With optB88-vdW, we obtain for an atomically thin sheet of Mo2SeTe3 (+1% uniaxial strain in its plane, at right angles to a shortest lattice vector) a theoretical minimum direct band gap of 1.216 eV.
Calculations on PbSc2TiO6 (space group R32, No. 155) with r2SCAN meta-GGA yield a volume per atom of 12.8 Å³/atom.
Calculations on cubic KNbO3 with RPBE yield a ΔEf of -2.36 eV/atom. When KNbO3 (orthorhombic perovskite, Amm2) is measured, the formation enthalpy is -1336 kJ/mol (powder, 298 K, oxide melt solution calorimetry with thermochemical cycle).
With DFT-LDA, we obtain for Fe3CoNi8 (space group P2/m, No. 10) (+1.5% biaxial strain in the (010) plane) a magnetization M of 1.21 μB per atom.